Simulation summary

compound  symmetry  case  functional  remark  total magnetic moment per atom [μ_B/atom]  observed
TaCrN2  P4/mmm  +4.5% biaxial strain in the (001) plane, other dimensions held  DFT-PBEsol  -  0.67  -
Fe2CoAl  P4/mmm  +4.5% shear strain between [110] and [001]  DFT (LDA)  -  1.34  -
CuIn2GeO6  P-6m2  +1.2% biaxial strain in the (0001) plane  DFT-PBEsol  -  0.11  -
KTi2TaO6  P4mm  on the lattice of KSc2TaO6  HSEsol  -  0.19  -
Mn2Ta2O7  Fd-3m  spins alternating (001) planes  DFT-PBEsol  -  0.00  -
La2MnAlO6  P4/mmm  at 5 GPa  DFT-PBEsol  doubtful  0.35  -
FeCo4  C2/m  -  optB88-vdW  -  1.76  Fe0.2Co0.8 (alloy): saturation moment per atom = 1.95 μB
Sr2TiRuO6  I4/m  on the lattice of Sr2HfRuO6  DFT-PBE  -  0.20  -
ordered MnSe0.75Te0.25  Pmm2  -2.4% uniaxial strain along [100]  DFT (LDA)  -  0.00  -
CaMnSi  P4/nmm  +1.5% uniaxial strain along [001]  revPBE  -  0.72  -
Fe5Pt2Ni4Ag  Pmm2  +0.75% shear strain between [010] and [001]  DFT-PBEsol  -  1.38  -
Sr3FeGe5O14  C2  -  PBE+U  -  0.17  -
L12 Fe3Pt  -  at 9 GPa  DFT-r2SCAN  doubtful  2.28  Fe3Pt (Cu3Au (L1_2) type, ordered, Pm-3m) at ambient pressure: saturation moment per atom = 2.2 μB (extrapolated to 0 K, magnetization)
CrMnTe2  P4/mmm  -  DFT-HSE06  -  2.25  -
GaVTe4  P2/m  -1.5% uniaxial strain along [001], other dimensions held  PW91  -  0.00  -
Mn3CuAs2  P4mm  +3.6% uniaxial strain along [110]  DFT (LDA)  -  1.16  -
Mn5Fe5Si2C2  Cmcm  -  DFT-PBE  -  1.05  -
Ba4Cr6MoO16  Fmm2  -  PBE+U  -  0.00  -
MnCoNi2  Pmmm  -2.4% biaxial strain in the (001) plane, other dimensions held  DFT-PBEsol  not the ground state  1.21  -
MnFeBr4  -  2D form  DFT-PBEsol  -  1.50  -
1T-FeCl2  P-3m1  -2% biaxial strain in the (0001) plane  DFT (LDA)  -  1.33  unstrained FeCl2 (R-3m): saturation moment per atom = 1.467 μB (single crystal, in a saturating field, 4.2 K, saturation magnetisation above the metamagnetic transition)
Co2Ir  I4/mmm  -  DFT-PBE  not the ground state; doubtful  1.09  -
Cr4AlS8  F-43m  -  BLYP  -  0.08  -
MoReTe4  P-6m2  -  r2SCAN+rVV10  -  0.16  -
FePt2Ni  Cmmm  +2% biaxial strain in the (001) plane  DFT-PBEsol  -  0.00  -
LaCoPtSi2  I-4m2  on the lattice of LaCoCuSi2  DFT-PBE  -  0.21  -
Na2BaV4O12  P4/mmm  -  DFT-r2SCAN  -  0.00  -
FeCoNi  P3m1  +3.6% shear strain between [0001] and [1-100]  DFT-r2SCAN  -  1.79  unstrained Fe0.333Co0.333Ni0.333 (alloy, Fm-3m): saturation moment per atom = 1.702 μB (5 K, SQUID magnetometry)
Y3Fe6NiB2  P63/mmc  -  DFT-PBE  -  0.82  -
MnTi2SnO6  R3  -  WC  -  0.50  -
L10 MnPd  P4/mmm  +3.6% shear strain between [100] and [001]  DFT-PBE  -  0.00  -
CsAgCoF4  P21/c  -  PBE+U  -  0.43  -